First-principles data

Crystal  Symmetry  System  observed  Theory  Average volume per atom [Å^3/atom]
antifluorite Na₂O  -  at 7.5 GPa  Na2O (Fm-3m) at ambient pressure: volume = 14.25 Å³/atom (diffraction)  GGA-PBE  13.0
PdAuSiSb  P3m1  -  -  r²SCAN  19.6
L12 ZrIr₃  Pm-3m, cubic  -  volume = 15.33 Å³/atom (diffraction)  GGA-PBE  15.7
beta-Sn  I41/amd  -  volume = 27.06 Å³/atom (298 K, diffraction)  SevenNet-0 (machine-learned potential)  28.8
rock-salt CaTe  Fm-3m  -  volume = 31.93 Å³/atom (diffraction)  PET-OMAD-S (machine-learned potential)  31.1
epsilon-Ti₂N  P4₂/mnm, tetragonal  +1.6% uniaxial strain along [110]  unstrained Ti2N (P42/mnm): volume = 12.37 Å³/atom (diffraction)  r²SCAN  12.4
tetragonal ordered Cd₀.₅Zn₀.₅S  P-4m2, tetragonal  -  -  LDA  21.0
trigonal CdMg₂N₂  P-3m1, trigonal  -  -  GGA-PBEsol  12.6